HISS predicts that Ta2Cu3IrAl2 (P4mm) has a density of states within about 0.2 eV of the Fermi level of 0.348 states/eV per atom. HSE06 gives Hf2WPd (P4/mmm) a density of states within about 0.2 eV of the Fermi level of 0.527 states/eV per atom, a mean Fermi velocity of 5.601 10⁵ m/s, a shear modulus (Hill average) of 60.32 GPa, a Young's modulus (Hill average) of 161.5 GPa, an elastic constant C11 of 246.9 GPa and an elastic constant C12 of 152.7 GPa. rVV10 predicts that SrYIr4 (No. 216) has a density of states within about 0.2 eV of the Fermi level of 0.961 states/eV per atom. r2SCAN predicts that Nb4Li3 (No. 191) (remark: doubtful) has a density of states within about 0.2 eV of the Fermi level of 1.001 states/eV per atom. HSE06 predicts that TaGe (No. 109) has a density of states within about 0.2 eV of the Fermi level of 0.675 states/eV per atom and a mean Fermi velocity of 2.751 10⁵ m/s. HSE06 predicts that L21 TaCo2Al (-0.75% uniaxial strain along [110]) has a density of states within about 0.2 eV of the Fermi level of 0.147 states/eV per atom, a spin polarisation near the Fermi level of 88.22 %, a largest spin moment on one atom of 1.371 μB, an energy relative to the unstrained cell of 0.782 meV/atom and a uniaxial stress, positive in tension of -2.513 GPa. Experiment gives unstrained TaCo2Al (Fm-3m) an ordered moment of 0.75 μB (for Co). r2SCAN gives NbVFe (Imma) (+1.2% biaxial strain in the (010) plane) a density of states within about 0.2 eV of the Fermi level of 1.191 states/eV per atom, an energy relative to the unstrained cell of 5.108 meV/atom and a mean in-plane stress, positive in tension of 4.707 GPa. LDA predicts that SnSeTe (No. 164) has a density of states within about 0.2 eV of the Fermi level of 0.542 states/eV per atom. r2SCAN predicts that ZrTaRh2 (P4/mmm) has a density of states within about 0.2 eV of the Fermi level of 0.697 states/eV per atom and a mean Fermi velocity of 3.453 10⁵ m/s. HSE06 gives HfNbIn (No. 107) a density of states within about 0.2 eV of the Fermi level of 0.783 states/eV per atom and a mean Fermi velocity of 2.731 10⁵ m/s. PBEsol gives TiRh5 (No. 65) (at 10 GPa) a density of states within about 0.2 eV of the Fermi level of 1.017 states/eV per atom. PBEsol+SOC gives Ni4Ag (R-3m) (on the lattice of Pd4Ag) a density of states within about 0.2 eV of the Fermi level of 1.872 states/eV per atom, a largest spin moment on one atom of 0.708 μB and a largest orbital moment on one atom, in size of 0.080 μB. LDA+SOC gives GaSbAs2 (No. 166) (on the lattice of GaAlAs2) a density of states within about 0.2 eV of the Fermi level of 0.293 states/eV per atom and a mean Fermi velocity of 13.12 10⁵ m/s. HSE06 gives PdNi2Al (No. 123) (-1% uniaxial strain along [001]) a density of states within about 0.2 eV of the Fermi level of 0.235 states/eV per atom, a spin polarisation near the Fermi level of 4.90 %, a largest spin moment on one atom of 0.766 μB, an energy relative to the unstrained cell of 0.666 meV/atom and a uniaxial stress, positive in tension of -1.700 GPa. vdW-DF-cx gives C38-type MnAlGe (+2% uniaxial strain along [001]) a density of states within about 0.2 eV of the Fermi level of 0.419 states/eV per atom, a spin polarisation near the Fermi level of 9.65 % and a largest spin moment on one atom of 2.241 μB. As measured, unstrained MnAlGe (Cu2Sb type, P4/nmm) has an ordered moment of 1.7 μB (for Mn, M(I) site). LDA (VWN) predicts that NbPt (No. 10) has a density of states within about 0.2 eV of the Fermi level of 0.580 states/eV per atom. N12 gives MgAg2 (No. 15) a density of states within about 0.2 eV of the Fermi level of 0.273 states/eV per atom. WC+SOC gives damiaoite (PtIn2) (+2.25% uniaxial strain along [110], other dimensions held) a density of states within about 0.2 eV of the Fermi level of 0.399 states/eV per atom and a mean Fermi velocity of 10.61 10⁵ m/s. LDA predicts that SrAlSi (I41md) has a density of states within about 0.2 eV of the Fermi level of 0.432 states/eV per atom. r2SCAN predicts that NiAgCu2 (No. 119) has a density of states within about 0.2 eV of the Fermi level of 0.450 states/eV per atom, a mean Fermi velocity of 5.994 10⁵ m/s, a Drude plasma energy (mean over directions) of 6.132 eV, a Drude plasma energy (in the basal plane) of 6.037 eV, a Drude plasma energy (along c) of 6.319 eV and a resistivity times mean free path, ρλ (mean over directions) of 8.604 10⁻¹⁶ Ω m². optB88-vdW+U+SOC predicts that Nd2AuZnSi2 (P-6m2) (at 4 GPa) has a density of states within about 0.2 eV of the Fermi level of 0.665 states/eV per atom, a largest spin moment on one atom of 2.862 μB and a largest orbital moment on one atom, in size of 0.002 μB. HSE06 predicts that Ta4Nb5 (P-3m1) has a density of states within about 0.2 eV of the Fermi level of 1.156 states/eV per atom. rSCAN gives MoNi3Al2 (P4/mmm) a density of states within about 0.2 eV of the Fermi level of 0.635 states/eV per atom. r2SCAN predicts that IrAg3 (No. 65) has a density of states within about 0.2 eV of the Fermi level of 0.689 states/eV per atom, a mean Fermi velocity of 3.995 10⁵ m/s, a Drude plasma energy (mean over directions) of 5.295 eV and a resistivity times mean free path, ρλ (mean over directions) of 10.57 10⁻¹⁶ Ω m². r2SCAN gives Li2TiCrS4 (No. 10) a density of states within about 0.2 eV of the Fermi level of 0.324 states/eV per atom, a spin polarisation near the Fermi level of 97.75 % and a largest spin moment on one atom of 3.022 μB. PBEsol+SOC predicts that Sn2SiGe3 (P3m1) has a density of states within about 0.2 eV of the Fermi level of 0.060 states/eV per atom. r2SCAN+D3(BJ) gives BePbSb2 (I-42d) (+2% biaxial strain in the (100) plane, other dimensions held) a density of states within about 0.2 eV of the Fermi level of 0.101 states/eV per atom, an energy relative to the unstrained cell of 7.453 meV/atom and a mean in-plane stress, positive in tension of 2.010 GPa. optPBE-vdW predicts that B2 RhAl (Pm-3m) (+1% biaxial strain in the (111) plane) has a density of states within about 0.2 eV of the Fermi level of 0.354 states/eV per atom, a mean Fermi velocity of 4.862 10⁵ m/s, an energy relative to the unstrained cell of 2.706 meV/atom and a mean in-plane stress, positive in tension of 3.394 GPa. HISS predicts that Y3Au2CuAl3 (No. 189) has a density of states within about 0.2 eV of the Fermi level of 0.316 states/eV per atom. PBEsol gives Sc2IrCu (No. 225) (+0.8% biaxial strain in the (110) plane) a density of states within about 0.2 eV of the Fermi level of 0.594 states/eV per atom, a mean Fermi velocity of 4.813 10⁵ m/s, an energy relative to the unstrained cell of 1.322 meV/atom and a mean in-plane stress, positive in tension of 1.627 GPa. PBEsol gives La2NiP2 (No. 139) (+1.5% biaxial strain in the (100) plane) a density of states within about 0.2 eV of the Fermi level of 0.293 states/eV per atom, an energy relative to the unstrained cell of 4.098 meV/atom and a mean in-plane stress, positive in tension of 1.826 GPa. r2SCAN predicts that PdPtAuCu2 (Cm) (at 10 GPa) has a density of states within about 0.2 eV of the Fermi level of 0.377 states/eV per atom.